Computed values

At the r2SCAN-L level, a neutral missing silver atom (VAg) in Rb2AgAsS4 (space group P-1, no. 2) (calculated in a cell of 32 atoms) shows a calculated widest gap in the density of states around EF of 1.832 eV and a calculated HOMO-LUMO gap of 0.000 eV.
At the r2SCAN meta-GGA level, a sulfur atom occupying a phosphorus lattice site (SP) in In3AlP2Sb2 (space group Amm2, no. 38) (25% S doping) shows a calculated HOMO-LUMO gap of 0.000 eV.
At the DFT (PBEsol) level, a (100) slab of AuAg5Zn6 (space group C2/m, no. 12) (d_slab = 20.3 Å) shows a surface energy γ of 0.99 J m⁻².
According to r2SCAN+SOC, a (101) slab of Ru4RhAl5 (space group P4/mmm, no. 123) (d_slab = 8.7 Å) (remark: doubtful: it includes the strain energy of another functional's geometry) has a surface energy γ of 2.73 J m⁻².
At the DFT (PBEsol) level, a tantalum atom occupying a zinc lattice site (TaZn) in cubic zinc telluride (1/16 substitution) (remark: doubtful: the cell isn't fully relaxed) shows a substitution energy of 3.71 eV.
Experiment gives undoped LuVO4 (I41/amd) a band gap of 3.79 eV (normal-incidence reflectance maximum). At the r2SCANh+SOC level, a gold atom occupying a vanadium lattice site (Au_V) in scheelite-type lutetium vanadate (space group I4_1/a, no. 88) (1/4 substitution) shows a calculated widest gap in the density of states around EF of 2.302 eV and a calculated HOMO-LUMO gap of 2.302 eV.
At the r2SCAN meta-GGA level, a (010) slab of Ba6Mg2In (space group Fmmm, no. 69) (d_slab = 14.9 Å) shows a surface energy γ of 0.25 J m⁻².
At the r2SCAN+SOC level, Si substituting for C in Sc4C2SSe (space group P-6m2) (1 in 8) (remark: doubtful: it includes the strain energy of another functional's geometry) shows a substitution energy of 1.85 eV.
At the DFT (PBEsol) level, a neutral Al vacancy (site 3 of 4) in In2Al4AsSb5 (space group P1) (24-atom cell, from the pure elements) (remark: doubtful) shows an E_form of 2.16 eV.
At the DFT (PBEsol) level, a neutral missing aluminum atom (VAl) (site 1 of 3) in WAl3 (space group Pmm2, no. 25) (calculated in a cell of 32 atoms) shows a mean density of states in a window of roughly ±0.4 eV centred on EF of 0.386 states/eV per atom.
At the DFT (PBEsol) level, the (100) surface of SrIn5 (space group Cmmm) (9.4 Å film) shows a mean density of states in a window of roughly ±0.2 eV centred on EF of 0.567 states/eV per atom.
According to rVV10, a bismuth atom occupying a tellurium lattice site (BiTe) (site 2 of 3) in Zr2Ti2Se5Te3 (space group P1, no. 1) (1/9 substitution) has a mean density of states in a window of roughly ±0.4 eV centred on EF of 0.474 states/eV per atom.
According to mBEEF, S substituting for Te (site 1 of 3) in HgZn3Te4 (space group Pmn21) (1 in 16) (remark: doubtful: it includes the strain energy of another functional's geometry) has a substitution energy of -0.17 eV.
According to r2SCAN meta-GGA, a copper atom occupying a platinum lattice site (CuPt) (site 1 of 4) in La3YPt8 (space group Cm, no. 8) (1/24 substitution) has a mean density of states in a window of roughly ±0.4 eV centred on EF of 0.473 states/eV per atom.
At the HSE06+D3(BJ) level, a 2D sheet of Na2PtI6 (space group R-3, no. 148) (1L) shows a calculated VBM–CBM gap of 2.26 eV.
According to r2SCAN meta-GGA, a neutral germanium-on-selenium antisite defect (GeSe) in a sheet of Ge2SSe (supercell size: 32 atoms, reference: pure elements) (remark: doubtful: it includes the strain energy of another functional's geometry) has an E_form of 2.44 eV.
At the HSE12 level, the (100) surface of LiBaGaP2 (space group C2/m) (5.4 Å film) shows a calculated direct gap Eg,dir of 1.929 eV.
At the DFT (PBEsol) level, the (110) surface of NbRhAu (space group I4mm) (4.7 Å film) shows a mean density of states in a window of roughly ±0.2 eV centred on EF of 0.853 states/eV per atom.
At the MS-PBEl level, a (10-10) slab of wurtzite cadmium monoxide (d_slab = 12.6 Å) shows an electron affinity χ of 4.90 eV.
At the HSE06 hybrid DFT level, the (11-20) surface of InAl4N2P3 (space group R3m) (5.5 Å film) shows an electron affinity χ of 4.26 eV.
According to DFT (PBEsol), a (001) slab of FeSeS (space group P2_13, no. 198) (d_slab = 11.0 Å) has an electron affinity χ of 4.54 eV.
According to DFT-LDA, Sn substituting for In in tetragonal TlInTe2 (space group I4/mcm) (25% Sn) has a calculated HOMO-LUMO gap of 0.000 eV.
At the DFT (PBEsol) level, a lanthanum atom occupying a plutonium lattice site (LaPu) in PuGe3 (space group P4/mmm, no. 123) (1/8 substitution) shows a mean density of states in a window of roughly ±0.4 eV centred on EF of 1.124 states/eV per atom, a spin polarization near the Fermi level of 9.77 %, a total spin magnetic moment of the cell of 5.072 μ_B and a maximum site-projected spin moment of 4.598 μ_B.
According to r2SCAN meta-GGA, Sc6RuTe2 (space group P-62m, no. 189) has a formation energy per atom of -0.81 eV/atom.